| formula | space group | system | functional | remark | result | measured |
|---|---|---|---|---|---|---|
| rhombohedral Co₄Sn | #166 | - | DFT-r2SCAN | - | net moment 1.43 μB per atom | - |
| AgCuFe2Te4 | I-4 | (112) surface | r2SCAN+rVV10 | may be polar | surface energy 0.41 J/m² | - |
| orthorhombic VTe₃ | #63 | - | r2SCAN+rVV10 | - | net moment 0.00 μB per atom | - |
| orthorhombic Ni₃Fe₂CrO₇F | #74 | - | r2SCAN+U | - | volume 10.5 Å³ per atom | - |
| rhombohedral TiNb₂Al | #166 | - | DFT-r2SCAN | - | net moment 0.00 μB per atom | - |
| PaRu3B | Pm-3m | (310) surface | DFT-r2SCAN | - | surface energy 2.62 J/m² | - |
| TiRuO4 | P21/c | - | DFT-r2SCAN | - | volume 10.4 Å³ per atom | - |
| Al2Ge2O7 | P1 | (11-1) surface | DFT-PBEsol | may be polar | surface energy 1.18 J/m² | - |
| V4CrRh | P3m1 | - | DFT-r2SCAN | - | volume 13.0 Å³ per atom | - |
| monoclinic K₃Fe₂Co₄As₆ | #12 | - | DFT-r2SCAN | - | volume 20.4 Å³ per atom | - |
| orthorhombic ZrV₂O₆ | #61 | - | r2SCAN+U+rVV10 | - | volume 13.0 Å³ per atom | - |
| LiMgGaAlPbBi | Pm | - | DFT-r2SCAN | - | density 6.18 g/cm³; energy above competing phases 48 meV/atom; cohesive energy 2.69 eV/atom; states at Fermi level 0.22 per eV per atom | - |
| monoclinic Mn₃Ga₂Al₂ | #12 | - | DFT-r2SCAN | - | largest atomic moment 3.25 μB; magnetisation 0.00 T; size of the spin polarisation at Fermi level 0.00 %; lead of parallel spins over the best other order -84 meV per magnetic atom | - |
| Ge-fresnoite (Ba₂TiGe₂O₈) | #100 | - | GW (G₀W₀@r2SCAN) | - | calculated band gap 6.26 eV | - |
| Cm6NiTe2 | P-62m | - | DFT-r2SCAN | - | largest atomic moment 7.24 μB; magnetisation 2.16 T; size of the spin polarisation at Fermi level 5 %; lead of parallel spins over the best other order 19 meV per magnetic atom | - |
| monoclinic V₇WO₁₆ | #8 | - | r2SCAN+U | - | volume 10.2 Å³ per atom | - |
| triclinic Hf₂GeO₆ | #2 | - | DFT-r2SCAN | - | volume 11.0 Å³ per atom | - |
| GaZrO4 | P-1 | - | DFT-r2SCAN | - | largest atomic moment 0.50 μB; magnetisation 0.00 T; lead of parallel spins over the best other order -53 meV per magnetic atom | - |
| monoclinic Ca₃SiSe₅ | #4 | - | DFT-r2SCAN | - | net moment 0.00 μB per atom | - |
| cubic BaOsO₃ | #221 | - | DFT-PBEsol | - | volume 12.7 Å³ per atom | - |
| monoclinic Ca₃RuInP₄ | #9 | - | DFT-r2SCAN | - | volume 22.8 Å³ per atom | - |
| monoclinic BiCo₂GaO₅ | #14 | - | r2SCAN+U+rVV10 | - | largest atomic moment 2.58 μB; magnetisation 0.00 T; lead of parallel spins over the best other order -20.3 meV per magnetic atom | - |
| orthorhombic Cu₂GeSiO₆ | #51 | - | r2SCAN+U | - | energy of formation -1.81 eV per atom | - |
| Nb5V2N8 | Cmcm | - | DFT-r2SCAN | - | density 7.13 g/cm³; cohesive energy 6.56 eV/atom; states at Fermi level 0.232 per eV per atom | - |
| monoclinic RbFeSiO₄ | #8 | - | DFT-r2SCAN | - | net moment 0.00 μB per atom | - |
| trigonal Rb₃Sb₂Br₉ | #164 | - | HSEsol | - | calculated least direct gap 2.30 eV; density 4.02 g/cm³; energy above competing phases 16 meV/atom | optical gap 2.48 eV (at an unstated temperature) |
| cubic Co₄MnSe₈ | #216 | - | DFT-r2SCAN | - | largest atomic moment 3.73 μB; magnetisation 0.14 T; size of the spin polarisation at Fermi level 100 %; lead of parallel spins over the best other order 42 meV per magnetic atom | - |
| trigonal SrIn₂Ge₆As₂ | #164 | - | r2SCAN with spin-orbit coupling | - | inversion energy by r2SCAN (negative if inverted) -0.10 eV | - |
| LiV2Cr2Co2B12 | Immm | - | DFT-r2SCAN | - | density 5.22 g/cm³; energy above competing phases 15 meV/atom; cohesive energy 5.82 eV/atom; states at Fermi level 0.16 per eV per atom | - |
| trigonal Ti₆Fe₇Zn₅ | #164 | - | DFT-r2SCAN | - | shear modulus 77 GPa; Young's modulus 193 GPa | - |
| monoclinic As₂Te₃ | - | - | r2SCAN+rVV10 | - | volume 29.3 Å³ per atom | volume 28.45 Å³/atom (diffraction) |
| monoclinic SrFeAsO | #6 | - | DFT-r2SCAN | - | energy of formation -1.54 eV per atom | - |